* Si5CGe4 (I-4m2): r2SCAN (remark: doubtful: it includes the strain energy of another functional's geometry) enthalpy of formation 0.22 eV/atom
* WP2 (Cmc21): RPBE DOS near E_F (about ±0.2 eV) 0.184 states/eV per atom
* Ir1 O4 W1(010) surface (Cmmm), film thickness 13.4 Å: SevenNet-l3i5 (machine-learned potential) surface formation energy 0.81 J m⁻²
* CoPdNi, (11-20) film, about 8 Å thick, with In for the outermost Pd: PBEsol E_vac − E_F 4.31 eV
* Hf2TiC3 (P-3m1), (10-10) surface, 11.2 Å film: PBE E_vac − E_F 3.59 eV
* N7 Sc6 Y1 (R-3m): optB88-vdW DOS near E_F (about ±0.4 eV) 0.036 states/eV per atom
* ordered Zr0.5Ti0.5SeTe, I_{Se} (next to 2 Ti and 1 Zr) in a sheet, I doping level: 12.5%: LDA E_vac − E_F 5.16 eV
* Al5 Cu3 Ru2(110) surface (C2/m), film thickness 7.9 Å: MACE-MPA-0 (machine-learned potential) surface formation energy 1.61 J m⁻²
* Sc1 Si4 V1, (110) slab, thickness: approx. 8 Å, indexing: ordered cell, substitution: Y for outermost Sc: r2SCAN (remark: doubtful: the cells may differ in a second way, such as a distortion that only some of them made, so their differences needn't come from the stated change) DOS near E_F (about ±0.2 eV) 0.403 states/eV per atom, electron spin polarization in an energy window around E_F -9.35 %, maximum spin magnetic moment on a single atom 1.540 Bohr magnetons
* F2 Pb1 (Immm), O_{F}, +1.6% equibiaxial strain parallel to (110), O doping level 12.5%: PBE total magnetization of the cell 1 Bohr magnetons, maximum spin magnetic moment on a single atom 0.407 Bohr magnetons
* Al1 Sb1, (110) slab, ~9 Å thick: RPBE ionisation energy 4.60 eV
* theta-TaN (P-6m2), (11-20) surface, 5.8 Å film: PBE E_vac − E_F 4.43 eV [observed: TaN (phase not stated): work function 4.3 eV (film, approximate, gate metal)]
* ordered Zr0.75Ti0.25 (Imm2): WC computed energy gap 0.00 eV [observed: Zr0.75Ti0.25 (alloy, α (hcp), P63/mmc): band gap 0 eV (a metal, no gap)]
* ordered Cd0.25Hg0.25Mg0.375Zn0.125Se (Cm): LDA CBM effective mass 0.08 m₀
* α-Ge, neutral Va_{Ge}, 32-atom cell, chemical potentials of the pure elements: MACE-MPA-0 (machine-learned potential) defect formation energy 1.77 eV [observed: Ge (diamond cubic, Fd-3m): vacancy formation energy 2 eV (approximate, charged vacancies, quenching)]
* Sn1 Ti2 Zn1(110) surface (Pmmm), film thickness 9.5 Å: r2SCAN surface formation energy 1.32 J m⁻²
* NiRu (P4/mmm), (110) surface, 7.2 Å film: vdW-DF-cx DOS near E_F (about ±0.2 eV) 1.738 states/eV per atom
* Ge3 Pb1 Si2 (P3m1), P_{Ge} (next to 1 Pb and 3 Si), +0.75% biaxial strain in the (0001) plane (cubic {111}), 1 in 12 substituted: PBE unit cell dimension a 4.157 Å, c-axis length 10.24 Å, average nearest-neighbor distance at the 4-coordinate dopant site 2.537 Å, volumetric strain based on volume per atom -0.513 %
* Si4 Ti1 W1(010) surface (Amm2), film thickness 6.7 Å: r2SCAN (remark: doubtful: it includes the strain energy of another functional's geometry) surface formation energy 1.84 J m⁻²
* ordered Sn0.5Si0.5O2 (C2221): PW91 CBM effective mass 0.56 m₀
* TiO2-II(100) surface (Pbcn), film thickness 4.5 Å: r2SCAN computed minimum direct band gap 3.570 eV [observed: bulk TiO2 (anatase, I41/amd): smallest direct gap 3.5 eV]
* MgCdSSe (P3m1), (11-20) surface, 4.2 Å film: PBE EA 3.54 eV
* wurtzite InSb(11-20) surface, film thickness 7.0 Å: PBE computed energy gap 0.75 eV [observed: bulk InSb (sphalerite, F-43m): band gap 0.17 eV (300 K, direct)]
* stishovite (SiO2) (P42/mnm), (110) surface, 15.0 Å film: HSE06@PBE computed energy gap 5.82 eV [observed: bulk SiO2 (P42/mnm): optical gap 8.75 eV (single crystal, 290 K, optical absorption threshold)]